Simulation summary

Ti₂ReFe (Fm3̄m) by PBE -> magnetic moment 0.10 Bohr magnetons per atom
SmVO₃ (Pnma) by PBE -> V/N 11.7 Å3/atom [expt.: SmVO3 (Pm-3m): volume = 11.77 Å³/atom (diffraction)]
K₃₅F₃₇ (P1̄) by HSE06 -> theoretical band-gap energy 2.80 eV
YScMgZn (F-43m) by PBE -> formation energy -0.18 eV atom⁻¹
Ge (P-6m2) by r2SCAN -> density ρ 5.25 g/cm³, ΔE vs. competing phases 118 meV/atom, atomization energy per atom 3.76 eV atom⁻¹, N(EF) 0.10 per eV per atom [expt.: Ge (diamond structure, Fd-3m): cohesive energy = 3.85 eV per atom (single crystal); Ge (α, Fd-3m): density = 5.32 g/cm³]
KGdCuI₅ (C2/c) by r2SCAN -> highest magnetic moment on any atom 7.00 μB, magnetization 0.24 T, energy by which FM order is favored over the best competing order 0.0 meV per magnetic atom
Ti₅Si₃C (P6₃/mcm) by PBE -> V/N 13.9 Å3/atom
TbFe₂H₂ (I4̄) by PBE (remark: 4f moments left out) -> magnetic moment 0.66 Bohr magnetons per atom
β-HfNBr (R-3m) by r2SCAN -> magnetic moment 0.00 Bohr magnetons per atom
Ba₂Mg₄PtZn₃ (P4mm) by r2SCAN -> theoretical band-gap energy 0.00 eV
Ba₂Mg(BO₃)₂ (R3̄m) by r2SCAN -> magnetic moment 0.00 Bohr magnetons per atom
Zn₃Ga₂Te₂O₁₂ (C2) by r2SCAN -> theoretical minimum vertical gap between the valence and conduction bands 2.25 eV
Cs₂K₂PdPt (P6̄m2) by r2SCAN -> magnetic moment 0.00 Bohr magnetons per atom
SrHf(BO3)2 (R-3) by DD-r2SCANH with spin-orbit coupling -> theoretical band-gap energy 8.85 eV
K2CuMnBr6 (P21/c) by r2SCAN+U+rVV10 -> highest magnetic moment on any atom 4.41 μB, magnetization 0.17 T, energy by which FM order is favored over the best competing order 6 meV per magnetic atom
Ti₂RhIrBi₂ (P4̄m2), compare: mixture by PBEsol against the same mixture -> ΔE vs. competing-phase mixture (PBEsol) 63 meV/atom
Ca₆Nb₂S₁₁ (P3̄) by r2SCAN -> V/N 28.5 Å3/atom
cesium orthomolybdate (Cmcm) by PBE -> formation energy -2.14 eV atom⁻¹ [expt.: Cs2MoO4 (Pnma): formation enthalpy = -1514 kJ/mol (298.15 K, solution calorimetry)]
Y₂SeS₂ (Immm) by HSE06 -> theoretical minimum vertical gap between the valence and conduction bands 3.15 eV
VFeAs₂ (Pmc2₁) by r2SCAN -> highest magnetic moment on any atom 2.59 μB, magnetization 0.00 T, absolute spin polarisation at the Fermi level 0.0 %, energy by which FM order is favored over the best competing order -38 meV per magnetic atom
SrCaFe₂O₅ (Cm) by r2SCAN+U -> magnetic moment 0.00 Bohr magnetons per atom
thallium cyanamide (P1̄) by r2SCAN+rVV10 -> magnetic moment 0.00 Bohr magnetons per atom
HfONH (P4̄2₁m) by r2SCAN+D4 -> formation energy -2.05 eV atom⁻¹
silver orthosilicate (P4₂/n) by HSE06 -> theoretical band-gap energy 1.85 eV